Task: estimate the revPBE result for europium orthophosphate in P2$_{1}$/c.
Answer: isotropic shear modulus 39.8 GPa, isotropic Young's modulus 102 GPa, isotropic Poisson's ratio 0.283, elastic constant C11 174 GPa, elastic constant C12 49.6 GPa and elastic constant C13 58.4 GPa
In the lab, it shows a shear modulus of 62 GPa (polycrystal) and a Young's modulus of 162 GPa (monazite).

Task: estimate the r²SCAN result for GdVO4 in I41/amd.
Answer: isotropic shear modulus 48.7 GPa, isotropic Poisson's ratio 0.337, elastic constant C11 240 GPa, elastic constant C12 45.3 GPa, elastic constant C13 85.2 GPa and elastic constant C44 46.1 GPa

Q: What does revPBE give for rock-salt TiN in Fm-3m?
A: The isotropic shear modulus is 181 GPa, the isotropic Young's modulus is 443 GPa, the isotropic Poisson's ratio is 0.224, the elastic constant C11 is 554 GPa, the elastic constant C12 is 124 GPa and the elastic constant C13 is 124 GPa.
In experiments on TiN (Fm-3m), the shear modulus is 173 GPa (Brillouin scattering), the Young's modulus is 440 GPa, the Poisson's ratio is 0.25, the C11 is 625 GPa (cubic) and the C12 is 165 GPa (cubic).

Task: estimate the r²SCAN+D4 result for diiron arsenide in P4/nmm.
Answer: isotropic shear modulus 32.6 GPa, isotropic Young's modulus 89.1 GPa, isotropic Poisson's ratio 0.365, elastic constant C11 148 GPa, elastic constant C12 76.7 GPa and elastic constant C13 87.2 GPa

Q: What does vdW-DF2 give for cobalt monophosphide in Pnma?
A: The isotropic shear modulus is 77.1 GPa, the isotropic Young's modulus is 193 GPa, the isotropic Poisson's ratio is 0.252, the elastic constant C11 is 253 GPa, the elastic constant C12 is 79.0 GPa and the elastic constant C13 is 80.6 GPa.

Q: What does optB88-vdW give for B1 baria?
A: The isotropic shear modulus is 38.0 GPa, the isotropic Young's modulus is 97.7 GPa, the isotropic Poisson's ratio is 0.284, the elastic constant C11 is 134 GPa, the elastic constant C12 is 46.3 GPa and the elastic constant C13 is 46.3 GPa.
In experiments on it, the shear modulus is 36.7 GPa, the Poisson's ratio is 0.297 (isotropic average of measured elastic constants), the C11 is 122 GPa (cubic, single crystal, 298 K) and the C12 is 48.1 GPa (single crystal, 293 K, ultrasonic).

Task: estimate the rev-vdW-DF2 result for lithium azide in C2/m.
Answer: isotropic shear modulus 14.8 GPa, isotropic Young's modulus 39.4 GPa, isotropic Poisson's ratio 0.326, elastic constant C11 69.9 GPa, elastic constant C12 19.9 GPa and elastic constant C13 14.4 GPa

Q: What does OFR2 give for rocksalt tin monotelluride in Fm-3m?
A: The isotropic shear modulus is 31.6 GPa, the isotropic Young's modulus is 78.1 GPa, the isotropic Poisson's ratio is 0.234, the elastic constant C11 is 139 GPa, the elastic constant C12 is 3.9 GPa and the elastic constant C13 is 3.9 GPa.
When it is measured, the shear modulus is 20.8 GPa (isotropic average of measured elastic constants), the Young's modulus is 51.2 GPa (ultrasonic pulse echo), the Poisson's ratio is 0.3 (ultrasonic pulse echo), the C11 is 112.5 GPa (298 K) and the C12 is 7.5 GPa (298 K).

Task: estimate the vdW-DF-cx result for orthorhombic calcium metastannate.
Answer: isotropic shear modulus 81.4 GPa, isotropic Young's modulus 208 GPa, isotropic Poisson's ratio 0.276, elastic constant C11 284 GPa, elastic constant C12 95.3 GPa and elastic constant C13 114 GPa
In the lab, CaSnO3 (Pnma) shows a shear modulus of 88 GPa (powder, ultrasonic interferometry).

Q: What does optB88-vdW give for rutile zinc(II) fluoride?
A: The isotropic shear modulus is 33.8 GPa, the isotropic Young's modulus is 91.6 GPa, the isotropic Poisson's ratio is 0.357, the elastic constant C11 is 121 GPa, the elastic constant C12 is 96.8 GPa and the elastic constant C13 is 88.5 GPa.
In experiments on it, the shear modulus is 39.4 GPa, the Poisson's ratio is 0.334 (rutile, 296 K, Hill average from single-crystal elastic constants, ultrasonic pulse), the C11 is 125.5 GPa, the C12 is 91.8 GPa and the C13 is 83 GPa.

Q: What does BEEF-vdW give for corundum-type V2O3 in R-3c?
A: The isotropic shear modulus is 92.3 GPa, the isotropic Young's modulus is 239 GPa, the isotropic Poisson's ratio is 0.296, the elastic constant C11 is 289 GPa, the elastic constant C12 is 127 GPa and the elastic constant C13 is 152 GPa.
As measured, it has a shear modulus of 80.18 GPa (α-Al2O3 type (trigonal), single crystal, 273 K, Hill average, ultrasonic pulse), a Poisson's ratio of 0.294 (α-Al2O3 type (trigonal), single crystal, 298 K, Hill average, ultrasonic pulse), a C11 of 216 GPa (trigonal, single crystal, 293 K, ultrasonic), a C12 of 71 GPa (trigonal, single crystal, 293 K, ultrasonic) and a C13 of 148 GPa (trigonal, single crystal, 293 K, ultrasonic).

Task: estimate the r²SCAN+U result for manganese(II) aluminate spinel.
Answer: isotropic shear modulus 84.4 GPa, isotropic Young's modulus 222 GPa, isotropic Poisson's ratio 0.314, elastic constant C11 273 GPa, elastic constant C12 162 GPa and elastic constant C13 162 GPa
Experimentally, it has a shear modulus of 88.7 GPa (single crystal, Brillouin scattering), a C11 of 271.3 GPa (single crystal, Brillouin scattering) and a C12 of 164.8 GPa (single crystal, Brillouin scattering).

Task: estimate the rev-vdW-DF2 result for calcite (calcium carbonate).
Answer: isotropic shear modulus 33.2 GPa, isotropic Young's modulus 87.5 GPa, isotropic Poisson's ratio 0.319, elastic constant C11 157 GPa, elastic constant C12 62.7 GPa and elastic constant C13 58.3 GPa
Measurements on it find a shear modulus of 32 GPa (calcite, isotropic polycrystal average), a Young's modulus of 84.3 GPa (calcite), a Poisson's ratio of 0.32 (calcite), a C11 of 144 GPa (single crystal, at 273 or 293 K), a C12 of 54.2 GPa (calcite, single crystal) and a C13 of 51.1 GPa (calcite).

Task: estimate the rev-vdW-DF2 result for sillenite bismuth silicon oxide.
Answer: isotropic shear modulus 33.2 GPa, isotropic Young's modulus 84.3 GPa, isotropic Poisson's ratio 0.271, elastic constant C11 125 GPa, elastic constant C12 29.3 GPa and elastic constant C13 29.3 GPa
When it is measured, the shear modulus is 33 GPa, the Young's modulus is 84 GPa, the Poisson's ratio is 0.28, the C11 is 128 GPa (295 K) and the C12 is 29.7 GPa (cubic, single crystal, 298 K).

Task: estimate the r²SCAN0 result for BaV$_{2}$O$_{6}$·H$_{2}$O in P2$_{1}$2$_{1}$2$_{1}$.
Answer: isotropic shear modulus 18.6 GPa, isotropic Young's modulus 47.4 GPa, isotropic Poisson's ratio 0.273, elastic constant C11 65.5 GPa, elastic constant C12 30.9 GPa and elastic constant C13 24.7 GPa

Task: estimate the HSEsol result for CuMnO2 in C2/m.
Answer: isotropic shear modulus 47.3 GPa, isotropic Young's modulus 127 GPa, isotropic Poisson's ratio 0.344, elastic constant C11 138 GPa, elastic constant C12 60.7 GPa and elastic constant C13 90.3 GPa

Q: What does AM05 give for tetragonal Pb$_{2}$CsBr$_{5}$ in I4/mcm?
A: The isotropic shear modulus is 7.12 GPa, the isotropic Young's modulus is 17.8 GPa, the isotropic Poisson's ratio is 0.246, the elastic constant C11 is 27.7 GPa, the elastic constant C12 is 16.0 GPa and the elastic constant C13 is 5.3 GPa.

Task: estimate the LDA result for α-hexaboron monoxide.
Answer: isotropic shear modulus 215 GPa, isotropic Young's modulus 498 GPa, isotropic Poisson's ratio 0.160, elastic constant C11 620 GPa, elastic constant C12 140 GPa and elastic constant C13 57.4 GPa
When B6O (R-3m) is measured, the shear modulus is 206 GPa (polycrystal) and the Young's modulus is 484 GPa (polycrystal, 99% dense, pulse-echo ultrasound).

Q: What does MS2 give for D024 Ni$_{3}$Ti?
A: The isotropic shear modulus is 113 GPa, the isotropic Young's modulus is 290 GPa, the isotropic Poisson's ratio is 0.279, the elastic constant C11 is 382 GPa, the elastic constant C12 is 148 GPa and the elastic constant C13 is 125 GPa.

Q: What does GGA-PBE give for YbAgGe in P-62m?
A: The isotropic shear modulus is 31.5 GPa, the isotropic Young's modulus is 81.7 GPa, the isotropic Poisson's ratio is 0.296, the elastic constant C11 is 99.7 GPa, the elastic constant C12 is 42.2 GPa and the elastic constant C13 is 56.6 GPa.
Experiment gives it a C11 of 61.8 GPa (hexagonal, single crystal, 4.2 K, zero field, ultrasonic phase comparison).

Task: estimate the BEEF-vdW result for α-arsenic(III) telluride.
Answer: isotropic shear modulus 11.7 GPa, isotropic Young's modulus 28.4 GPa, isotropic Poisson's ratio 0.212, elastic constant C11 22.2 GPa, elastic constant C12 5.0 GPa and elastic constant C13 3.7 GPa

Task: estimate the LAK result for PrFe4P12 in Im-3.
Answer: isotropic shear modulus 127 GPa, isotropic Young's modulus 293 GPa, isotropic Poisson's ratio 0.153, elastic constant C11 316 GPa, elastic constant C12 53.3 GPa and elastic constant C13 53.3 GPa

Q: What does HSE06+D3 give for iron(III) oxychloride in Pmmn?
A: The isotropic shear modulus is 26.9 GPa, the isotropic Young's modulus is 66.4 GPa, the isotropic Poisson's ratio is 0.236, the elastic constant C11 is 160 GPa, the elastic constant C12 is 57.3 GPa and the elastic constant C13 is 12.7 GPa.

Q: What does r²SCAN+rVV10 give for monoclinic indium orthotantalate?
A: The isotropic shear modulus is 76.7 GPa, the isotropic Young's modulus is 203 GPa, the isotropic Poisson's ratio is 0.325, the elastic constant C11 is 278 GPa, the elastic constant C12 is 163 GPa and the elastic constant C13 is 161 GPa.

Q: What does PBE0 give for AlB2-type magnesium diboride in P6/mmm?
A: The isotropic shear modulus is 127 GPa, the isotropic Young's modulus is 299 GPa, the isotropic Poisson's ratio is 0.175, the elastic constant C11 is 436 GPa, the elastic constant C12 is 71.7 GPa and the elastic constant C13 is 23.6 GPa.
When it is measured, the shear modulus is 115.3 GPa (ceramic, resonant ultrasound spectroscopy), the Young's modulus is 272.5 GPa (ceramic, resonant ultrasound spectroscopy) and the Poisson's ratio is 0.183 (ceramic, resonant ultrasound spectroscopy).

Task: estimate the BEEF-vdW result for Mg2Si in Fm-3m.
Answer: isotropic shear modulus 47.7 GPa, isotropic Young's modulus 109 GPa, isotropic Poisson's ratio 0.145, elastic constant C11 114 GPa, elastic constant C12 19.9 GPa and elastic constant C13 19.9 GPa
In the lab, it shows a shear modulus of 47.6 GPa (Voigt average from measured stiffnesses), a Young's modulus of 117 GPa, a Poisson's ratio of 0.18, a C11 of 121 GPa (300 K) and a C12 of 22 GPa.

Task: estimate the HSE06+D3 result for chalcopyrite zinc germanium diphosphide.
Answer: isotropic shear modulus 55.5 GPa, isotropic Young's modulus 139 GPa, isotropic Poisson's ratio 0.248, elastic constant C11 142 GPa, elastic constant C12 64.4 GPa and elastic constant C13 67.1 GPa

Q: What does revTPSS give for γ-trigermanium tetranitride?
A: The isotropic shear modulus is 162 GPa, the isotropic Young's modulus is 395 GPa, the isotropic Poisson's ratio is 0.219, the elastic constant C11 is 374 GPa, the elastic constant C12 is 164 GPa and the elastic constant C13 is 164 GPa.
As measured, it has a shear modulus of 141 GPa (γ, spinel, nanoindentation).

Q: What does vdW-DF2 give for Al2SiO4(OH)2 in Pnma?
A: The isotropic shear modulus is 97.9 GPa, the isotropic Young's modulus is 239 GPa, the isotropic Poisson's ratio is 0.222, the elastic constant C11 is 315 GPa, the elastic constant C12 is 73.6 GPa and the elastic constant C13 is 105 GPa.

Task: estimate the optB88-vdW result for orthorhombic zinc monoantimonide in Pbca.
Answer: isotropic shear modulus 28.2 GPa, isotropic Young's modulus 70.9 GPa, isotropic Poisson's ratio 0.256, elastic constant C11 78.8 GPa, elastic constant C12 30.3 GPa and elastic constant C13 31.1 GPa
In experiments on ZnSb (Pbca), the shear modulus is 32.2 GPa (at 300 K, from ultrasonic elastic constants), the Young's modulus is 80.6 GPa (single crystal, 300 K, Hill average of ultrasonic elastic constants) and the Poisson's ratio is 0.253 (single crystal, 300 K, Hill average of ultrasonic elastic constants).

Task: estimate the r²SCAN+D4 result for Mg3Al2Si3O12 in Ia-3d.
Answer: isotropic shear modulus 95.8 GPa, isotropic Young's modulus 244 GPa, isotropic Poisson's ratio 0.272, elastic constant C11 307 GPa, elastic constant C12 114 GPa and elastic constant C13 114 GPa
As measured, Mg3Al2Si3O12 (Ia-3d) has a shear modulus of 89 GPa (pyrope, garnet, single crystal, 298 K), a Poisson's ratio of 0.274 (295 K, Voigt-Reuss-Hill average of measured elastic constants), a C11 of 296 GPa (pyrope, single crystal, 298 K, adiabatic) and a C12 of 117 GPa (pyrope, garnet, single crystal, 298 K).

Q: What does r²SCAN+D3 give for C in Fd-3m?
A: The isotropic shear modulus is 554 GPa, the isotropic Young's modulus is 1183 GPa, the isotropic Poisson's ratio is 0.0669, the elastic constant C11 is 1120 GPa, the elastic constant C12 is 123 GPa and the elastic constant C13 is 123 GPa.
As measured, it has a shear modulus of 535 GPa (diamond), a Young's modulus of 1100 GPa (diamond, bulk), a Poisson's ratio of 0.07 (diamond, CVD), a C11 of 1076.4 GPa (cubic, 298 K) and a C12 of 125 GPa (diamond, single crystal, 298 K, adiabatic).